Task: estimate the MEAM (force field) result for Pt5Cu [Cmmm].
Answer: mean atomic volume 14.6 A^3/atom

Task: estimate the PBEsol result for Nb3SnC [Cmcm] (+3% biaxial strain in the (100) plane).
Answer: mean atomic volume 16.3 A^3/atom

Task: estimate the CHGNet 0.3.0 (machine-learned potential) result for reidite (ZrSiO4) [I41/a] (at 16 GPa).
Answer: mean atomic volume 9.5 A^3/atom
When ZrSiO4 (I41/a) at ambient pressure is measured, the volume is 10.09 Å³/atom (diffraction).

Q: What does PBEsol give for Ag2Bi2ZrO4Se2 [I4/mmm] (+0.75% biaxial strain in the (001) plane)?
A: The mean atomic volume is 16.3 A^3/atom.

Task: estimate the PBEsol result for Co3Sn2 [P4/mmm].
Answer: mean atomic volume 14.0 A^3/atom

Task: estimate the optPBE-vdW result for Sn4S2Se5Te [P3m1].
Answer: mean atomic volume 27.7 A^3/atom

Task: estimate the PBEsol result for NaCaInF6 [P3].
Answer: mean atomic volume 11.6 A^3/atom

Q: What does r²SCAN give for TiSnSe4O12 [P-1]?
A: The mean atomic volume is 14.5 A^3/atom.